Within HSE06, the terbium tungsten boride TbWB$_4$ (space group Pbam, orthorhombic) (remark: 4f levels left out) is found to have a calculated least direct gap of 0.52 eV.
the magnesium aluminum vanadium oxide MgAl$_4$VO$_8$ (space group R3m, rhombohedral) was studied in HSE06, where its calculated least direct gap equals 2.37 eV.
PbFe$_3$C$_4$O$_{12}$ (space group C2, monoclinic) was studied in HSE06, where its calculated least direct gap equals 3.67 eV and its calculated band gap with spin-orbit coupling equals 3.45 eV.
the potassium cerium gold selenide KCeAuSe$_3$ (space group Cmcm, orthorhombic) was studied in r2SCAN+rVV10, where its calculated least direct gap equals 0.73 eV and its calculated band gap with spin-orbit coupling equals 0.58 eV.
Within HSE06, the cadmium aluminum molybdenum oxide Cd$_4$Al$_6$MoO$_{16}$ (space group I$\bar{4}$3m, cubic) is found to have a calculated least direct gap of 4.89 eV and a calculated band gap with spin-orbit coupling of 4.75 eV.
Mn$_3$Ba$_5$O$_{12}$F (space group P6$_3$/m, hexagonal) was studied in r2SCAN+U, where its calculated least direct gap equals 2.21 eV.
Experiment gives Ag3PS4 (Pmn21) an optical gap of 2.43 eV (at room temperature, by diffuse reflectance) and a band gap of 2.43 eV (powder, diffuse reflectance). Within GW (G0W0@r2SCAN), silver thiophosphate (space group Pmn2$_1$, orthorhombic) is found to have a calculated least direct gap of 2.33 eV, a quasiparticle weight at valence top of 0.77, a quasiparticle weight at conduction bottom of 0.80, a calculated band gap with spin-orbit coupling of 2.32 eV and a calculated least direct gap with spin-orbit coupling of 2.32 eV.
PtS$_2$Cl$_2$ (space group C2/m, monoclinic) was studied in HSE06, where its calculated least direct gap equals 1.44 eV, its calculated band gap with spin-orbit coupling equals 1.49 eV and its calculated least direct gap with spin-orbit coupling equals 1.50 eV.
Ba3CaP2N6 (space group P-3m1) was studied in HSE06, where its calculated least direct gap equals 1.64 eV and its calculated band gap with spin-orbit coupling equals 1.65 eV.
Within r²SCAN, NaLiPu2S4 (space group Cmcm) is found to have a calculated least direct gap of 0.86 eV and a calculated band gap with spin-orbit coupling of 0.65 eV.
Within GW (G0W0@r2SCAN), SiH (space group P$\bar{3}$m1, trigonal) is found to have a calculated least direct gap of 3.45 eV, a quasiparticle weight at valence top of 0.77 and a quasiparticle weight at conduction bottom of 0.79.
RhPSe (space group Pca2$_1$, orthorhombic) was studied in HSE06, where its calculated least direct gap equals 2.20 eV and its calculated band gap with spin-orbit coupling equals 1.68 eV.
the magnesium cadmium sulfide MgCd$_2$S$_3$ (space group Cmc2$_1$, orthorhombic) was studied in GW (G0W0@r2SCAN), where its calculated least direct gap equals 3.39 eV, its quasiparticle weight at valence top equals 0.77, its quasiparticle weight at conduction bottom equals 0.82, its calculated band gap with spin-orbit coupling equals 3.38 eV and its calculated least direct gap with spin-orbit coupling equals 3.38 eV.
Within HSE06, Pb$_{10}$O$_{13}$B$_3$I$_3$ (space group Cc, monoclinic) is found to have a calculated least direct gap of 3.37 eV, a calculated band gap with spin-orbit coupling of 2.98 eV and a calculated least direct gap with spin-orbit coupling of 3.09 eV.
Al$_3$Sr$_3$Ge$_2$SbO$_{14}$ (space group P321, trigonal) was studied in r²SCAN, where its calculated least direct gap equals 4.44 eV and its calculated band gap with spin-orbit coupling equals 4.36 eV.
Within HSE06, K$_2$Rb$_2$Sb$_2$O$_5$ (space group Cm, monoclinic) is found to have a calculated least direct gap of 4.23 eV, a calculated band gap with spin-orbit coupling of 4.12 eV and a calculated least direct gap with spin-orbit coupling of 4.22 eV.